Computed values

Tl2SnTe2 (space group Cm, No. 8) by DFT-HSE06 => calculated smallest valence-to-conduction band separation at the same k-point 0.78 eV
trisodium phosphate (space group I-42m, No. 121) by DFT-HSE06 => calculated bandgap 5.64 eV
KVI3 (space group P63/mmc, No. 194) by DFT-PBE => calculated density 4.10 g/cm^3, energy relative to competing phases 38 meV atom⁻¹, atomization energy per atom 2.89 eV atom⁻¹
CdCr2Te4 (space group Fd-3m, No. 227) by DFT-PBE => magnetic moment per atom 0.86 μ_B/atom
RbSnIO6 (space group P6322) by DFT-r2SCAN => ΔEf -1.15 eV atom⁻¹
Tl2Cu2SnS4 (space group Ibam, No. 72), compare: mixture by RPBE => V0 (RPBE) 25.43 Å³ per atom, RPBE formation energy -0.297 eV atom⁻¹ [expt.: volume 22.58 Å³/atom (175 K, diffraction)]
Co7Ge (space group P-6m2, No. 187) by DFT-r2SCAN => mean atomic volume 11.0 Å³ per atom
zinc germanium arsenide (space group P-4m2, No. 115) by DFT-HSE06 => calculated smallest valence-to-conduction band separation at the same k-point 0.14 eV [expt.: ZnGeAs2 (I-42d): band gap 1.15 eV]